Calculated properties

## SrNiC in C2/m, no. 12
DFT (r2SCAN) results
mean atomic volume: 18.0 Å3/atom

## MnCoPt in P$\bar{3}$m1, no. 164
DFT (r2SCAN) results
mean atomic volume: 13.9 Å3/atom

## CoAuO$_2$ in Cmmm, no. 65
DFT (r2SCAN) results
mean atomic volume: 14.3 Å3/atom

## Ta$_3$C in R$\bar{3}$m, no. 166
DFT (r2SCAN) results
mean atomic volume: 15.1 Å3/atom

## Ta3Te in C2/m
DFT (r2SCAN) results
mean atomic volume: 22.4 Å3/atom

## Sc$_2$MoO$_6$ in Pbcn, no. 60, no spin
DFT (r2SCAN) results
mean atomic volume: 11.5 Å3/atom

## Ta$_{10}$Ir$_4$Cu in P4$_2$/mnm, no. 136
DFT (r2SCAN) results
mean atomic volume: 16.4 Å3/atom

## TiN$_2$O$_6$ in P1, no. 1
r2SCAN+U+rVV10 results
mean atomic volume: 13.4 Å3/atom

## Bi3O4 in Fm-3m
r2SCAN+rVV10 results
mean atomic volume: 20.4 Å3/atom

## Ba8Mn4Ta2Sb2O23 in I-4m2
DFT (r2SCAN) results
mean atomic volume: 13.9 Å3/atom

## Sc$_2$SiTe$_5$ in C2/m, no. 12
r2SCAN+rVV10 results
mean atomic volume: 30.2 Å3/atom

## Nb2Cr4C3 in P-3m1
DFT (r2SCAN) results
mean atomic volume: 11.5 Å3/atom

## Mg$_2$FePdGe$_2$ in P4/nmm, no. 129
DFT (r2SCAN) results
mean atomic volume: 17.0 Å3/atom

## BaYCuO3 in C2/m
DFT (r2SCAN) results
mean atomic volume: 17.5 Å3/atom

## TaW2N5 in P3m1
DFT (r2SCAN) results
mean atomic volume: 9.9 Å3/atom

## GeS$_2$ in Pmc2$_1$, no. 26
r2SCAN+rVV10 results
mean atomic volume: 23.0 Å3/atom
experimental value: GeS2 (I-42d): volume 22.88 Å³/atom (diffraction)

## La$_5$PbGe$_2$O in I4/mcm, no. 140
DFT (r2SCAN) results
mean atomic volume: 29.2 Å3/atom

## CaY$_2$Ag$_2$O$_5$ in P2$_1$/m, no. 11
DFT (r2SCAN) results
mean atomic volume: 16.0 Å3/atom

## Zr$_2$Te$_3$F$_2$ in P2$_1$, no. 4
r2SCAN+rVV10 results
mean atomic volume: 25.2 Å3/atom

## Ba$_2$Ru$_2$ZnSb$_4$ in P$\bar{4}$2$_1$m, no. 113
DFT (r2SCAN) results
mean atomic volume: 28.9 Å3/atom

## Sr$_3$CoNbN$_4$ in P2$_1$/c, no. 14
DFT (r2SCAN) results
mean atomic volume: 17.6 Å3/atom

## Mg$_2$MoO$_4$ in P4$_1$22, no. 91
r2SCAN+U results
mean atomic volume: 11.3 Å3/atom

## MgCo$_8$Ru$_3$ in P$\bar{3}$m1, no. 164
DFT (r2SCAN) results
mean atomic volume: 12.2 Å3/atom

## CsTlGe$_2$Te$_3$ in P2$_1$3, no. 198
r2SCANh results
mean atomic volume: 37.7 Å3/atom

## Zn$_3$PtO$_5$ in Pca2$_1$, no. 29
DFT (r2SCAN) results
mean atomic volume: 11.4 Å3/atom

## Ti$_2$Se$_5$ in P2$_1$/m, no. 11
r2SCAN+rVV10 results
mean atomic volume: 22.1 Å3/atom

## TlRhO$_3$ in Pnma, no. 62
DFT (r2SCAN) results
mean atomic volume: 11.7 Å3/atom

## Cu$_2$Se$_3$ in Pnnm, no. 58
r2SCAN+rVV10 results
mean atomic volume: 20.3 Å3/atom

## Hf$_2$MoO$_7$ in P$\bar{1}$, no. 2
r2SCAN+rVV10 results
mean atomic volume: 12.2 Å3/atom

## Li$_2$Fe$_3$O$_5$ in Pnna, no. 52
r2SCAN+U results
mean atomic volume: 11.2 Å3/atom

## Au$_3$IrOF$_4$ in P$\bar{1}$, no. 2
r2SCAN+rVV10 results
mean atomic volume: 14.5 Å3/atom

## Cu$_3$NbO$_4$ in I23, no. 197
DFT (r2SCAN) results
mean atomic volume: 13.3 Å3/atom